Calculated properties

monoclinic Ta2K3AsS11 (Cc) / rVV10 / cell parameter a 14.481 Å / cell length b 12.433 Å / c lattice constant 9.507 Å / unit cell parameter beta 100.62 deg
alpha-Na3PS4 / HSE06 / cell parameter a 6.974 Å / c lattice constant 7.118 Å [observed: a = 6.952, c = 7.076 Å (tetragonal, diffraction)]
Heusler Ni2VSn (Fm-3m) / MS2 / cell parameter a 5.971 Å [observed: a = 6.04 Å (L2_1)]
cubic NiO (Fm-3m) / BEEF-vdW / longitudinal wave velocity vl 6.55 km/s / transverse sound velocity 3.42 km/s / θD 535 K [observed: longitudinal speed of sound 6.6 km/s (293 K), transverse speed of sound 3.65 km/s (298 K), Debye temperature 595 K (single crystal, calorimetric, low-temperature specific heat)]
PbF2 (Fm-3m) / r2SCAN / enthalpy of formation -2.56 eV atom⁻¹ [observed: formation enthalpy -161.6 kcal/mol (β, 298 K)]
CrB-type NbB (Cmcm) / r2SCAN0 / cell parameter a 3.277 Å / cell length b 8.699 Å / c lattice constant 3.157 Å [observed: a = 3.297, b = 8.722, c = 3.165 Å (on the paper's own axes)]
Fe3Si (Fm-3m) / HSE06+D3 / θD 523 K [observed: Debye temperature 435 K]
InN / revPBE+D3 / volume per atom 15.7 Å3/atom [observed: volume 15.39 Å³/atom (diffraction)]
orthorhombic SiSe2 (Ibam) / optB88-vdW / enthalpy of formation -0.37 eV atom⁻¹ [observed: formation enthalpy -180 kJ/mol (298 K, thermochemical tables)]
marcasite-type RuP2 (Pnnm) / OFR2 / cell parameter a 5.114 Å / cell length b 5.892 Å / c lattice constant 2.887 Å [observed: a = 5.117, b = 5.891, c = 2.871 Å (diffraction, on the paper's own axes)]
B1 BaO / rVV10 / cell parameter a 5.577 Å [observed: a = 5.539 Å]
CoGa2O4 (Imma) / optB86b-vdW / spin moment per Co atom 2.45 μ_B
Bi4Si3O12 (I-43d) / HSEsol / theoretical minimum vertical gap between the valence and conduction bands 5.41 eV [observed: optical gap 4.35 eV (single crystal, transmission cut-off wavelength)]
cubic Mo3Sb7 (Im-3m) / r2SCAN+rVV10 / cell parameter a 9.585 Å [observed: a = 9.569 Å (cubic Ir3Ge7-type, 300 K, powder X-ray diffraction)]
half-Heusler SnNiTi / LAK / elastic constant C33 231 GPa / elastic constant C44 76.1 GPa / elastic constant C66 76.1 GPa
Mn2O3 (Pbca) / r2SCAN+D3 (remark: in its own antiferromagnetic order) / net magnetic moment μ 0.00 μB/atom
zincblende AlP (F-43m) / PBE0 (remark: of the electrons alone, at long wavelengths) / optical refractive index 2.67 / optical anisotropy Δn 0.000 [observed: refractive index 3 (zincblende, at 500 nm)]
γ-Si3N4 (Fd-3m) / SCAN / cell parameter a 7.721 Å [observed: a = 7.732 Å (cubic spinel (c-Si3N4), 0 K, synchrotron x-ray powder diffraction)]
Magnéli phase V5O9 (P-1) / optB88-vdW / cell parameter a 5.486 Å / cell length b 7.027 Å / c lattice constant 8.382 Å / lattice angle α 69.28 deg / unit cell parameter beta 75.20 deg / angle between the a and b axes 70.90 deg [observed: a = 5.467, b = 7.007 Å (X-ray diffraction, on the paper's own axes)]
tetragonal Ni2LuB2C (I4/mmm) / BLYP / cell parameter a 3.520 Å / c lattice constant 10.639 Å [observed: a = 3.464, c = 10.631 Å (diffraction)]
rhombohedral KIO3 (R3m) / HSE06 / volume per atom 18.5 Å3/atom [observed: KIO3 (P1): volume 17.78 Å³/atom (diffraction)]
delafossite CuFeO2 (R-3m) / r2SCAN+rVV10 (remark: the highest polar mode's) / zone-centre transverse optical phonon frequency 624 cm^-1
cubic perovskite CsCaCl3 (Pm-3m) / r2SCAN0 / enthalpy of formation -2.66 eV atom⁻¹
trigonal PtSe2 (P-3m1) / optB86b-vdW / enthalpy of formation -0.38 eV atom⁻¹